Q: What does rVV10 give for C7H8O2Se [P-1] (remark: doubtful)?
A: The harmonic average of the effective mass of holes over crystal directions is 2.799 m_e.

Task: estimate the SCAN result for C18H10Br2N2 [P21/c].
Answer: theoretical min. direct gap 2.406 eV

Task: estimate the PBEsol result for Co2Ag2CuNi [C2/m].
Answer: DOS within ~0.4 eV of EF 1.030 states/eV per atom, electron spin polarization in an energy window around EF -65.74 % and largest atomic spin magnetic moment 1.783 Bohr magnetons

Task: estimate the PET-MAD-S 1.6 (machine-learned potential) result for Sc5Sb4S [Immm] (-0.8% uniaxial deformation along [010]).
Answer: elastic strain energy 0.771 meV atom⁻¹ and σ (uniaxial, tension positive) -1.269 GPa

Q: What does EAM (force field) give for Fe7Co2Al3 [Cm]?
A: The lowest ω_opt(Γ) (< 0 if imaginary) is 105.6 cm^-1.

Task: estimate the r2SCAN result for W2Co4CuNi [P4/nmm].
Answer: E_f 0.14 eV atom⁻¹

Q: What does PBEsol give for La6GdSe8 [Fm-3m] (-1.2% biaxial strain in the (001) plane)?
A: The DOS within ~0.4 eV of EF is 0.806 states/eV per atom, the largest atomic spin magnetic moment is 6.875 Bohr magnetons, the elastic strain energy is 4.653 meV atom⁻¹ and the average in-plane stress (σxx + σyy)/2 (tensile > 0) is -2.246 GPa.

Q: What does rev-vdW-DF2 give for BrI [P63/mmc] (remark: doubtful)?
A: The c lattice constant is 8.126 Å.

Task: estimate the rev-vdW-DF2 result for Mo3S4Se2 [Cm] (remark: doubtful).
Answer: effective mass of electrons 0.63 m_e

Task: estimate the PET-MAD-S 1.6 (machine-learned potential) result for Y4Ag3Zn [P4/mmm].
Answer: incompressibility 66 GPa

Q: What does HSE06 give for NbRh2Fe [P4/mmm]?
A: The theoretical bandgap is 0.00 eV.

Task: estimate the EAM (force field) result for Fe7Pd [I4/mmm].
Answer: elastic modulus C44 111.0 GPa, Poisson's ratio (Voigt–Reuss–Hill average) 0.314, longitudinal sound speed in the polycrystalline material 5.676 km/s, transverse acoustic velocity vT in polycrystalline form 2.958 km/s and elastic Debye temperature θD 430.4 K

Q: What does PET-MAD-S 1.6 (machine-learned potential) give for HgGaTe2 [I4/mcm]?
A: The E_f is -0.17 eV atom⁻¹.

Q: What does r2SCAN give for LiAg2MoO3F3 [R3]?
A: The effective mass of electrons is 2.23 m_e.

Q: What does MACE-MPA-0 (machine-learned potential) give for ZrTi5O8 [Cmmm]?
A: The E_f is -2.87 eV atom⁻¹.

Q: What does HSE06 give for ordered GaP0.75As0.25 [I-42m]?
A: The mean atomic volume is 20.9 Å³/atom.

Task: estimate the r2SCAN result for RuFe2ZnC [P4/mmm] (+1.2% uniaxial deformation along [001]).
Answer: net spin moment 0.93 Bohr magnetons per atom

Task: estimate the SOGGA result for Ca3LaPd4 [P4/mmm].
Answer: DOS within ~0.2 eV of EF 0.363 states/eV per atom

Task: estimate the MS2 result for HfZr2NiSi4 [Pm] (-0.75% isotropic strain within the (010) plane).
Answer: DOS within ~0.2 eV of EF 0.507 states/eV per atom

In the lab, FePt3 (Pm-3m) shows a volume of 14.42 Å³/atom (diffraction).
Task: estimate the PBEsol result for FePt3 [I4/mmm].
Answer: mean atomic volume 14.3 Å³/atom

Task: estimate the PBEsol result for AlTeS [P21/c] (+1.5% shear strain between [010] and [001]).
Answer: elastic strain energy 1.547 meV atom⁻¹ and tangential stress 1.353 GPa

Q: What does HSE06 give for ordered Ba0.5Sr0.5WO4 [I-4]?
A: The theoretical bandgap is 6.16 eV.

Task: estimate the r2SCAN result for K2TlPO4 [Imm2] (-0.75% biaxial strain in the (001) plane) (remark: doubtful).
Answer: effective mass of electrons 1.11 m_e

Q: What does MACE-MPA-0 (machine-learned potential) give for Zr2AgAuHg4 [Amm2] (remark: doubtful: it relaxed to a cell whose proportions differ from the given one's by over 8%)?
A: The incompressibility is 92 GPa.